DFT results

According to PBEsol, MgGeN2 (space group P3m1) (+2% isotropic strain within the (0001) plane) has an E_strain of 8.718 meV atom⁻¹ and a direction-averaged in-plane stress σip (positive for tension) of 5.731 GPa. At the r2SCAN level, AgAuSn (space group I4/mmm) (+3% uniaxial strain along [110]) shows a DOS within ~0.2 eV of EF of 0.326 states/eV per atom. At the vdW-DF-C09 level, sudburyite (PdSb) shows a DOS within ~0.2 eV of EF of 0.459 states/eV per atom and an average Fermi velocity of 7.878 10⁵ m/s. According to revTPSS, nickeline (NiAs) (space group P6_3/mmc) has a DOS within ~0.2 eV of EF of 0.576 states/eV per atom. At the GFN1-xTB (tight binding) level, W4S3Se5 (space group Pm) (applied [010]–[001] shear of +3.6%) shows an orientationally averaged effective hole mass (harmonic average) of 0.725 mₑ, an E_strain of 1.110 meV atom⁻¹ and a shear stress component of 0.521 GPa. At the B3PW91 level, AlAs (at a pressure of 2 GPa) shows a theoretical energy band gap of 2.66 eV. Experiment gives AlAs (F-43m) at ambient pressure a band gap of 2.2 eV (298 K). At the WC level, cubic CsPbF3 (space group Pm-3m) (remark: without LO-TO splitting) shows a highest-frequency Γ mode without LO–TO splitting of 205 cm^-1. According to PET-OMAD-S (machine-learned potential), MgPbZr2S6 (space group Pmm2) (-1% biaxial strain in the (100) plane) has a volume of 26.9 Å^3/atom. At the PBEsol level, FeNiB2 (space group Cm) shows a formation energy per atom of -0.41 eV atom⁻¹. According to PBEsol, NbP (space group I4_1md) has a volume of 15.5 Å^3/atom. According to PBE, Co3PtNi3 (space group R3m) (uniaxially strained by +2% along [0001]) has a DOS within ~0.2 eV of EF of 1.239 states/eV per atom, a near-EF spin polarization of -72.89 % and a largest atomic spin magnetic moment of 1.771 μB. At the PBEsol level, ZrSe2 (space group Fm-3m) shows a formation energy per atom of -1.05 eV atom⁻¹. At the PET-OMAD-S (machine-learned potential) level, 3R-AgInO2 (-1.2% isotropic strain within the (10-10) plane) shows a volume of 14.5 Å^3/atom. Experimentally, unstrained AgInO2 (R-3m) has a volume of 14.63 Å³/atom (diffraction). According to rev-vdW-DF2, TiPdTe4 (space group P-3m1) has a DOS within ~0.2 eV of EF of 0.523 states/eV per atom, a ħω_p (directional average) of 2.582 eV, a Drude plasma frequency for light polarized in the basal plane of 2.889 eV, a Drude plasma energy ħω_p along the c axis of 1.818 eV, a directionally averaged resistivity–mean free path product of 31.17 10⁻¹⁶ Ω m² and a ρλ figure of merit for basal-plane transport of 25.05 10⁻¹⁶ Ω m². At the PBE+D3(BJ) level, CuBiTe2 (space group P-4m2) shows a formation energy per atom of 0.18 eV atom⁻¹. As measured, CuBiTe2 (phase not stated) has a formation enthalpy of -61.3 kJ/mol (298 K, EMF). According to r2SCAN, AgCu2Al (space group R3m) has a cell parameter a of 4.250 angstrom, a cell parameter along the c axis of 20.94 angstrom, a density ρ of 7.966 g/cm³ and an average nearest-neighbor distance ⟨dNN⟩ of 2.536 angstrom. At the MACE-MPA-0 (machine-learned potential) level, CdZnSc4O8 (space group F-43m) shows a formation energy per atom of -3.01 eV atom⁻¹. According to PET-OMAD-S (machine-learned potential), SnReS2Te2 (space group Pmn2_1) (remark: doubtful: it includes the strain energy of another functional's geometry) has a formation energy per atom of -0.10 eV atom⁻¹. At the optB88-vdW level, HfSn3S7Se (space group Pm) (uniaxially strained by +2% along [100]) shows an E_strain of 2.545 meV atom⁻¹ and a uniaxial stress (+ tensile, − compressive) of 1.702 GPa. According to r2SCAN, Ni2GeSi (space group Pmc2_1) ([100] axis strained by -3.6%, remaining dimensions unchanged) has a theoretical energy band gap of 0.00 eV. According to PBE, La3Sn4 (space group Cmcm) (-2.25% uniaxial strain along [010]) has a DOS within ~0.4 eV of EF of 0.534 states/eV per atom, an E_strain of 4.159 meV atom⁻¹ and a uniaxial stress (+ tensile, − compressive) of -1.861 GPa. According to PBE, Sc3Mn2Si3 (space group Cmcm) has a cell parameter a of 3.907 angstrom, a b-axis length of 10.41 angstrom and a cell parameter along the c axis of 12.94 angstrom. According to r²SCANh, TaVO5 (space group P2_1/m) has a theoretical energy band gap of 2.66 eV. According to rev-vdW-DF2, Zn2GeS3 (space group P3m1) has a theoretical minimum direct band gap of 1.341 eV.